Q: What does r²SCAN+SOC give for Mg3Y6Al2In in Immm (+3% shear strain between [010] and [001])?
A: The calculated bandgap is 0.0 eV.

Q: What does HSE06 give for Mg2Zn2S3Te in Amm2 (at 1 GPa)?
A: The wavenumber of the lowest-lying optical phonon at the Brillouin zone centre (negative if imaginary) is 52.22 1/cm.

Task: estimate the AM05 result for Sb6WO12 in R-3 (remark: doubtful).
Answer: CBM effective mass 1.01 m₀

Q: What does HSE06 give for Ag₃KSe₄Zr in P4̄3m, #215 (+1.6% uniaxial strain along [110])?
A: The average volume per atom is 31 Å^3/atom.

Task: estimate the GGA-PBEsol result for SnGe in F-43m (+4.5% biaxial strain in the (001) plane, other dimensions held).
Answer: mean NN distance 2.728 angstrom, shortest bond length from Ge to its first coordination sphere 2.728 angstrom and longest Ge bond length in the first coordination shell 2.728 angstrom

Q: What does GGA-PBEsol give for In2Ga3P3Sb2 in R3m?
A: The E_form is -0.1 eV per atom.

Q: What does HSE06 give for CoN₂Ti₄Zn in Amm2, #38 (+1.2% biaxial strain in the (010) plane)?
A: The average volume per atom is 12 Å^3/atom.

Q: What does HSE06 give for AgPtSbZn in F4̄3m, #216?
A: The E_form is 0.0 eV per atom.

Q: What does TM give for In₂PTe in P4/mmm, #123 (remark: doubtful: the cell and its end members may not have kept one structure)?
A: The mixing energy relative to InTe and InP in the Fm3̄m structure is 116.1 meV/atom.

Q: What does HSE06 give for GeS₂Sr in R3̄m, #166?
A: The wavenumber of the lowest-lying optical phonon at the Brillouin zone centre (negative if imaginary) is -58.26 1/cm.

Q: What does r²SCAN give for BaBiO₃ in R3, #146?
A: The calculated density is 7.205 g/cc, the mean NN distance is 2.252 angstrom, the a is 6.120 angstrom, the lattice parameter c is 16.81 angstrom and the average distance from the Ba site to its 6 nearest neighbors is 2.717 angstrom.
In the lab, BaBiO3 (orthorhombic) shows a density of 7.88 g/cm³.

Task: estimate the GGA-PBEsol result for CaClHS in P6₃mc, #186 (on the lattice of SrHSCl).
Answer: average ε∞ 2.842, directionally averaged long-wavelength refractive index 1.686 and optical birefringence (extraordinary minus ordinary) -0.138

Task: estimate the r²SCAN+D4 result for F₂O₃Te₂ in P1̄, #2 (-1% biaxial strain in the (001) plane).
Answer: average volume per atom 14 Å^3/atom

Task: estimate the GGA-PBEsol result for As₄BeCuGe₂ in I4̄2m, #121.
Answer: E_form 0.0 eV per atom

Q: What does rev-vdW-DF2 give for CSi in Cmmm, #65 (remark: doubtful: the k-mesh, or the interpolation on it, may be too coarse; without LO-TO splitting)?
A: The highest optical phonon frequency at Γ is 1411 1/cm.
Experimentally, CSi (3C (zinc blende), F-43m) has a highest zone-centre phonon of 797.5 cm⁻¹ (292 K, FTIR reflectance).

Q: What does GGA-PBEsol give for rock-salt SrTe in Fm-3m?
A: The average volume per atom is 36 Å^3/atom.

Task: estimate the r²SCAN+rVV10 result for FMnTe in P3m1, #156 (remark: not the ground state).
Answer: wavenumber of the lowest-lying optical phonon at the Brillouin zone centre (negative if imaginary) 101.7 1/cm

Task: estimate the HSE06 result for GeHfIr in P6̄m2, #187.
Answer: average DOS within approximately ±0.2 eV of the Fermi level 0.523 states/eV per atom, average vF 4.997 10⁵ m/s, modulus of rigidity (Hill average) 96.28 GPa, Young's modulus (Voigt–Reuss–Hill average) 249.8 GPa, elastic constant C11 390.4 GPa and elastic constant C12 202.2 GPa

Task: estimate the r²SCAN result for AuNNb₃ in Pm3̄m, #221.
Answer: average volume per atom 15 Å^3/atom

Q: What does RPA@r²SCAN give for HI₂Rb in I4/mcm, #140?
A: The E_form is -1.0 eV per atom.

Q: What does GGA-PBEsol give for Be5Cu in F-43m?
A: The wavenumber of the lowest-lying optical phonon at the Brillouin zone centre (negative if imaginary) is 251.4 1/cm, the EPC constant λ is 0.331 and the electron mean free path λ (300 K) is 16.57 nm.

Q: What does PET-MAD-S 1.6 (machine-learned potential) give for F₆GaInKNa in F4̄3m, #216?
A: The compression modulus is 50 GPa.

Q: What does GGA-PBEsol give for CsLiO in P4/nmm, #129?
A: The wavenumber of the lowest-lying optical phonon at the Brillouin zone centre (negative if imaginary) is 38.86 1/cm, the lattice thermal conductivity κ⊥ (normal to c) at room temperature is 5.666 W m⁻¹ K⁻¹, the average ε∞ is 4.568 and the directionally averaged long-wavelength refractive index is 2.137.

Q: What does r²SCAN give for Cu₄S₄Zr in I4̄2m, #121?
A: The E_form is -0.7 eV per atom.

Task: estimate the LDA result for Ru4PtNi in Cmmm (on the lattice of Fe4PtNi).
Answer: average DOS within approximately ±0.2 eV of the Fermi level 0.851 states/eV per atom

Task: estimate the GGA-PBEsol result for Bi₂Se₃ in P2₁/m, #11 (-1.5% biaxial strain in the (100) plane) (remark: without LO-TO splitting).
Answer: highest optical phonon frequency at Γ 176 1/cm
Experiment gives unstrained Bi2Se3 (rhombohedral alpha, R-3m) a highest zone-centre phonon of 172 cm⁻¹ (single crystal, Raman spectroscopy).

Q: What does HSE06 give for SZn in P3m1, #156 (+2% biaxial strain in the (10-10) plane)?
A: The average volume per atom is 20 Å^3/atom.
Measurements on unstrained SZn (4-layer polytype, P63mc) find a volume of 19.81 Å³/atom (diffraction).

Task: estimate the HSE06 result for Mg2Zn3Te5 in R3m.
Answer: calculated direct gap Eg,dir 2.366 eV

Q: What does HSE06 give for Cu₂GeS₃ in Imm2, #44 (remark: doubtful)?
A: The calculated bandgap is 0.6 eV.
In the lab, Cu2GeS3 (Cc) shows a band gap of 1.65 eV (powder, 295 K, quantum-efficiency edge).

Task: estimate the GGA-PBEsol result for In₂Pd in I4/mcm, #140 (-1.6% biaxial strain in the (100) plane).
Answer: average volume per atom 20 Å^3/atom

Q: What does GGA-PBEsol give for NbVW in I4mm, #107?
A: The elastic constant C13 is 166.0 GPa, the elastic constant C33 is 334.1 GPa, the elastic constant C44 is 25.21 GPa, the Poisson's ratio νH in the Hill approximation is 0.415, the longitudinal sound speed in the polycrystalline material is 4.851 km/s and the transverse wave speed cT in a polycrystalline solid is 1.852 km/s.

Q: What does r²SCAN+D3(BJ)-ATM give for Cl₂I₄K₂Ti in C2/m, #12?
A: The E_form is -1.7 eV per atom.